Computed values

1. orthorhombic scandium silicide Sc5Si4 (space group Cmce): r2SCAN meta-GGA volume 19.3 Å^3/atom
2. monoclinic lead titanium oxide PbTi3O7 (space group P21/m): HSE06 hybrid DFT volume 12.1 Å^3/atom
3. orthorhombic Sc3SiS2 (space group Immm): DFT (PBEsol) volume 18.0 Å^3/atom
4. orthorhombic cerium vanadium oxide CeV2O5 (space group Pbam): r2SCAN meta-GGA volume 11.8 Å^3/atom
5. monoclinic magnesium beryllium telluride MgBe2Te3 (space group Cc): r2SCAN meta-GGA volume 26.0 Å^3/atom
6. hexagonal rubidium aluminum fluoride RbAlF4 (space group P-62m): r2SCAN+rVV10 volume 14.2 Å^3/atom [experiment: RbAlF4 (P4/mbm): volume = 13.74 Å³/atom (diffraction)]
7. cubic PoO2 (space group Fm-3m): r2SCAN meta-GGA volume 13.5 Å^3/atom [experiment: volume = 14.93 Å³/atom (diffraction)]
8. monoclinic La2C2Te (space group C2/c): HSE06 hybrid DFT volume 23.7 Å^3/atom
9. Au4InSb3 (space group P-6m2): r2SCAN+rVV10 volume 23.0 Å^3/atom
10. tetragonal terbium platinum aluminum germanide Tb2PtAl4Ge2 (space group I4/mmm): r2SCAN meta-GGA volume 19.2 Å^3/atom
11. orthorhombic strontium zirconium oxide Sr4Zr3O10 (space group Fmm2): r2SCAN meta-GGA volume 14.8 Å^3/atom
12. orthorhombic zirconium boride Zr3B4 (space group Immm): r2SCAN meta-GGA volume 12.1 Å^3/atom